Simulation summary

Compound	Space group	Case	Theory	Remark	Result	experiment
Hf$_4$PtZn	C2/m	-	PBE+rVV10L	doubtful: it includes the strain energy of another functional's geometry	E$_f$ -0.44 eV atom⁻¹	-
Zr$_3$Si$_3$N$_8$	C2	-	MACE-MPA-0 (machine-learned potential)	-	bulk modulus 141 GPa	-
In3Al2N4Sb	Cm	-	r²SCAN	-	atomic volume 16.2 Å3/atom	-
CoNiCu2	P3m1	-	LDA	doubtful: it includes the strain energy of another functional's geometry	E$_f$ 0.03 eV atom⁻¹	-
K$_2$Na$_2$PBr	P4mm	-	LDA	-	E$_f$ -0.93 eV atom⁻¹	-
GaBAsSb	R3m	-	PET-OMat-S (machine-learned potential)	without LO-TO splitting	highest Γ-point phonon frequency 667 cm⁻¹	-
ordered Hf$_{0.5}$Zr$_{0.5}$Se$_2$	Cmmm	-	GGA-PBEsol	-	volumetric mass density 6.335 g/cm³; average nearest-neighbor distance ⟨d$_{NN}$⟩ 2.614 Å; unit cell dimension a 9.018 Å; unit-cell edge length b 9.026 Å; lattice constant c 3.771 Å; shortest Zr–X distance (X any atom) 2.625 Å	-
Mg$_2$TiGeO$_6$	R3	-3% (0001) biaxial strain	LDA	doubtful: the differences between the cells may be largely numerical noise or rounding	electron band mass 1.59 m_0	-
β-V$_2$H	C2/m	ε$_{biax}$ = +3% in the (001) plane, all other strains zero	AM05	-	calculated VBM–CBM gap 0.00 eV	unstrained VH0.5 (alloy): band gap = 0 eV (a metal, no gap)
YCrO$_3$	R$\bar{3}$c	-	CHGNet 0.3.0 (machine-learned potential)	not the ground state	atomic volume 11.4 Å3/atom	-
Ti2PtCu	P4mm	-	MACE-MPA-0 (machine-learned potential)	-	G$_{VRH}$ 62.03 GPa; E$_{VRH}$ 163.8 GPa; elastic stiffness constant C$_{11}$ 191.2 GPa; elastic stiffness constant C$_{12}$ 146.6 GPa; elastic stiffness constant C$_{13}$ 119.6 GPa; elastic stiffness constant C$_{33}$ 216.6 GPa	-
Pb$_3$Si$_3$C$_4$Ge$_2$	P3m1	uniaxial strain ε = -3% along [1$\bar{1}$00]	LDA	-	calculated VBM–CBM gap 0.00 eV	-
HfMoO$_4$F$_2$	Pmmm	-	RPBE	-	atomic volume 16.2 Å3/atom	-
TiReS$_2$Se$_2$	-	freestanding sheet	GGA-PBE	doubtful	E$_{vac}$ − E$_F$ 5.57 eV	-
sulvanite-type Cu$_3$TaSe$_4$	-	-	PBE0	-	calculated minimum direct band gap 3.763 eV	-
TiCo	Pm$\bar{3}$m	-	r²SCAN	without LO-TO splitting	highest Γ-point phonon frequency 244 cm⁻¹	-
ordered In$_{0.5}$Ga$_{0.5}$S	P6$_3$mc	using the InGaSe$_2$ cell parameters	PBE+D3(BJ)	without LO-TO splitting	highest Γ-point phonon frequency 295 cm⁻¹	-
NbVWO8	Cm	-	GGA-PBEsol	-	E$_f$ -2.41 eV atom⁻¹	-
ZnThSe3	Cmcm	-	GGA-PBEsol	-	calculated minimum direct band gap 0.671 eV	-
tetragonal Mn$_3$Ga	-	+3% [100] uniaxial strain, lateral dimensions fixed	GGA-PBE	-	net spin moment 0.43 μB per atom	unstrained Mn3Ga (D022, I4/mmm): saturation moment per atom = 0.26 μB
HfSSe	P6$_3$mc	-	PBE+D3(BJ)	-	volumetric mass density 6.901 g/cm³; average nearest-neighbor distance ⟨d$_{NN}$⟩ 2.580 Å; unit cell dimension a 3.660 Å; lattice constant c 12.01 Å; Hf-site bond length averaged over the 6 nearest neighbours 2.602 Å	-
zinc blende ZnS	-	+1% (111) biaxial strain	GGA-PBEsol	-	atomic volume 19.5 Å3/atom	unstrained ZnS (F-43m): volume = 20.51 Å³/atom (diffraction)
IrCo$_2$	P3m1	at p = 1.5 GPa	GGA-PBE	-	unit cell dimension a 2.639 Å; lattice constant c 12.26 Å; volumetric mass density 13.93 g/cm³; average nearest-neighbor distance ⟨d$_{NN}$⟩ 2.522 Å; min. Ir–1NN distance 2.583 Å; maximum first-shell bond length around iridium 2.639 Å	-
ScTaO$_4$	Cmc2$_1$	-	LAK	doubtful: it includes the strain energy of another functional's geometry	E$_f$ -3.43 eV atom⁻¹	-